Simulation summary

PdNi (P-6m2, hexagonal) by DFT-PBE → bulk modulus B$_0$ 171 GPa
Hg2Zn3S5, (11-20) film, about 8 Å thick (on the ordered crystal's own axes) by PBE0@PBE → E$_{vac}$ − E$_{VBM}$ 6.91 eV
TiSi (010) (Cmmm, orthorhombic), 16.5 Å film by PW91 (remark: doubtful: it includes the strain energy of another functional's geometry) → specific surface energy 1.09 J/m2
VNbO$_4$ (Imm2, orthorhombic) by RPBE → calculated bandgap energy 0.00 eV
CaFCl (P3m1, trigonal), sheet, 1 layer by DFT (LDA) → energy of cleavage 0.28 J/m2
cubic SrCl$_2$ (110), 7.3 Å film by HSE06@PBE → calculated E$_g$^dir 5.586 eV [observed: bulk SrCl2 (Fm-3m): band gap 7.5 eV]
TiTa (Cmmm), (010) surface, 11.5 Å film by DFT-PBEsol → nearest-neighbor distance averaged over all atoms 2.722 Å, slab thickness d between the centres of the outermost atoms 9.055 Å, minimum interatomic distance 2.701 Å
thiospinel MgCr$_2$S$_4$ by DFT-r2SCAN → lattice parameter a 10.17 Å [observed: a = 10.09 Å (powder XRD)]